{"formula": "C6 Nb1 Ta2 Ti2 V1", "sg": "Amm2", "xc": "revTPSS", "electronic DOS in a window of about ±0.4 eV centered on the Fermi energy [states/eV per atom]": 0.383}
{"formula": "Mo3 S7 Ta1 Te1", "sg": "Cm", "xc": "LDA", "electronic DOS in a window of about ±0.4 eV centered on the Fermi energy [states/eV per atom]": 0.246}
{"formula": "Hf1 Se4 Sn1", "sg": "Pmn2₁", "case": "at 20 GPa", "xc": "revTPSS", "electronic DOS in a window of about ±0.4 eV centered on the Fermi energy [states/eV per atom]": 0.174}
{"formula": "Al6 C10 Hf3 Nb3", "sg": "P3m1", "case": "at 10 GPa", "xc": "r2SCAN", "electronic DOS in a window of about ±0.4 eV centered on the Fermi energy [states/eV per atom]": 0.196}
{"formula": "Hf1 Ir1 O8 Ru2", "sg": "Pmmm", "case": "+4.5% biaxial strain in the (100) plane", "xc": "PBEsol", "electronic DOS in a window of about ±0.4 eV centered on the Fermi energy [states/eV per atom]": 0.680}
{"formula": "Ag2 Al1 Co1", "sg": "P3m1", "case": "spins alternating (10-10) planes", "xc": "PBE", "electronic DOS in a window of about ±0.4 eV centered on the Fermi energy [states/eV per atom]": 0.709, "maximum site-projected spin moment [μB]": 0.959, "relative energy (reference: run with ferromagnetic initial moments) [meV per Co atom]": 55.18}
{"formula": "ordered Hf₀.₂₅Zr₀.₃₇₅Ti₀.₃₇₅Si", "sg": "Pmm2", "case": "at 12 GPa", "xc": "r2SCAN", "electronic DOS in a window of about ±0.4 eV centered on the Fermi energy [states/eV per atom]": 0.473}
{"formula": "Mo2 Nb1 S8 W1", "sg": "Pmm2", "case": "at 6 GPa", "xc": "GFN1-xTB (tight binding)", "electronic DOS in a window of about ±0.4 eV centered on the Fermi energy [states/eV per atom]": 0.310}
{"formula": "As3 B2 Sb1", "sg": "P3̄m1", "xc": "LDA", "electronic DOS in a window of about ±0.4 eV centered on the Fermi energy [states/eV per atom]": 0.302}
{"formula": "Ag2 Al1 Li1", "sg": "P4/mmm", "case": "P4/mmm order with 33% unlike pairs", "xc": "TPSS", "remark": "doubtful", "electronic DOS in a window of about ±0.4 eV centered on the Fermi energy [states/eV per atom]": 0.285}
{"formula": "ordered W₀.₇₅Mo₀.₂₅STe", "sg": "Pm", "case": "+3% uniaxial strain along [010], other dimensions held", "xc": "r²SCAN+rVV10", "electronic DOS in a window of about ±0.4 eV centered on the Fermi energy [states/eV per atom]": 0.270}
{"formula": "ordered LaPd₂Ga₁.₅Al₁.₅", "sg": "P6/mmm", "case": "-1% biaxial strain in the (10-10) plane", "xc": "PBEsol", "electronic DOS in a window of about ±0.4 eV centered on the Fermi energy [states/eV per atom]": 0.440, "E_strain [meV/atom]": 2.453, "mean biaxial stress (tension positive) [GPa]": -2.178}
{"formula": "Co2 Ni1 Ru1 Si8", "sg": "C2/m", "case": "-1% biaxial strain in the (010) plane", "xc": "revPBE", "remark": "doubtful: the average over energy may be far from the value at the Fermi level itself, and can even change the other way", "electronic DOS in a window of about ±0.4 eV centered on the Fermi energy [states/eV per atom]": 0.387}
{"formula": "CuMnSb", "sg": "I-4m2", "case": "+1% uniaxial strain along [001]", "xc": "PBEsol", "electronic DOS in a window of about ±0.4 eV centered on the Fermi energy [states/eV per atom]": 0.403, "maximum site-projected spin moment [μB]": 3.840, "E_strain [meV/atom]": 0.381, "axial stress under uniaxial loading (tensile positive) [GPa]": 0.655, "lab value": "unstrained CuMnSb (cubic half-Heusler, F-43m): ordered moment 3.95 μB (for Mn)"}
{"formula": "ordered GeS₀.₈Se₁.₂", "sg": "P3̄m1", "case": "+2.4% biaxial strain in the (0001) plane", "xc": "rev-vdW-DF2", "electronic DOS in a window of about ±0.4 eV centered on the Fermi energy [states/eV per atom]": 0.280, "E_strain [meV/atom]": 10.47, "mean biaxial stress (tension positive) [GPa]": 3.005}
{"formula": "N6 W5 Zr1", "sg": "P3̄1m", "case": "+1% uniaxial strain along [1-100], other dimensions held", "xc": "PW91", "electronic DOS in a window of about ±0.4 eV centered on the Fermi energy [states/eV per atom]": 0.440}
{"formula": "CoWP", "sg": "Pnma", "case": "+3% uniaxial strain along [010], other dimensions held", "xc": "PW91", "electronic DOS in a window of about ±0.4 eV centered on the Fermi energy [states/eV per atom]": 0.646, "E_strain [meV/atom]": 11.83, "axial stress under uniaxial loading (tensile positive) [GPa]": 10.14}
{"formula": "Al4 Mo1 Ti1", "sg": "P2/c", "xc": "PBE", "electronic DOS in a window of about ±0.4 eV centered on the Fermi energy [states/eV per atom]": 0.649}
{"formula": "Bi1 Mn1 O4", "sg": "Cmcm", "xc": "rSCAN", "electronic DOS in a window of about ±0.4 eV centered on the Fermi energy [states/eV per atom]": 0.492}
{"formula": "Hf1 Sn3 Te8", "sg": "P2/m", "xc": "vdW-DF", "electronic DOS in a window of about ±0.4 eV centered on the Fermi energy [states/eV per atom]": 0.518}
{"formula": "SnSi5C4Ge2", "sg": "P3m1", "case": "-1.5% uniaxial strain along [1-100]", "xc": "vdW-DF-cx", "electronic DOS in a window of about ±0.4 eV centered on the Fermi energy [states/eV per atom]": 0.172}
{"formula": "Cr1 N2 Ti1", "sg": "P3̄m1", "xc": "r2SCAN", "electronic DOS in a window of about ±0.4 eV centered on the Fermi energy [states/eV per atom]": 0.304, "spin polarisation in the vicinity of the Fermi level [%]": 4.25, "maximum site-projected spin moment [μB]": 2.814}
{"formula": "Mo2 Nb1 Si8 Zr1", "sg": "Amm2", "xc": "PW91", "electronic DOS in a window of about ±0.4 eV centered on the Fermi energy [states/eV per atom]": 0.412}
{"formula": "nickel diselenide", "sg": "Pa3̄", "xc": "r2SCAN", "electronic DOS in a window of about ±0.4 eV centered on the Fermi energy [states/eV per atom]": 0.595}
{"formula": "Ge1 Pb5 Sn2", "sg": "P3m1", "case": "-1.5% uniaxial strain along [0001]", "xc": "PBEsol", "electronic DOS in a window of about ±0.4 eV centered on the Fermi energy [states/eV per atom]": 0.299, "E_strain [meV/atom]": 1.026, "axial stress under uniaxial loading (tensile positive) [GPa]": -0.741}
{"formula": "Mo3 S8 V1", "sg": "Imm2", "xc": "vdW-DF", "electronic DOS in a window of about ±0.4 eV centered on the Fermi energy [states/eV per atom]": 0.243}
{"formula": "ordered SnS₀.₂₅Se₁.₇₅", "sg": "Pm", "case": "on the lattice of Mo4SSe7", "xc": "PBE+D3(BJ)", "electronic DOS in a window of about ±0.4 eV centered on the Fermi energy [states/eV per atom]": 0.483}
{"formula": "ordered TiSnS₂.₅Te₁.₅", "sg": "Pm", "case": "-2.4% biaxial strain in the (001) plane", "xc": "PBE+D3(BJ)", "electronic DOS in a window of about ±0.4 eV centered on the Fermi energy [states/eV per atom]": 0.370, "E_strain [meV/atom]": 10.80, "mean biaxial stress (tension positive) [GPa]": -2.998}
{"formula": "In1 Li1 O1", "sg": "C2/m", "case": "at 8 GPa", "xc": "PBEsol", "electronic DOS in a window of about ±0.4 eV centered on the Fermi energy [states/eV per atom]": 0.136}
{"formula": "I1 P1 Ta1", "sg": "P6̄m2", "case": "P-6m2 order with 30% unlike pairs", "xc": "r²SCAN+rVV10", "electronic DOS in a window of about ±0.4 eV centered on the Fermi energy [states/eV per atom]": 0.599}
{"formula": "C5 Nb2 Ta1 W3", "sg": "Cm", "case": "+2% biaxial strain in the (010) plane, other dimensions held", "xc": "PBEsol", "electronic DOS in a window of about ±0.4 eV centered on the Fermi energy [states/eV per atom]": 0.401, "E_strain [meV/atom]": 17.09, "mean biaxial stress (tension positive) [GPa]": 12.20}
{"formula": "Mo1 Nb1 P3 Ta1", "sg": "Amm2", "case": "-2% uniaxial strain along [100]", "xc": "PBEsol", "electronic DOS in a window of about ±0.4 eV centered on the Fermi energy [states/eV per atom]": 0.343, "E_strain [meV/atom]": 5.728, "axial stress under uniaxial loading (tensile positive) [GPa]": -6.287}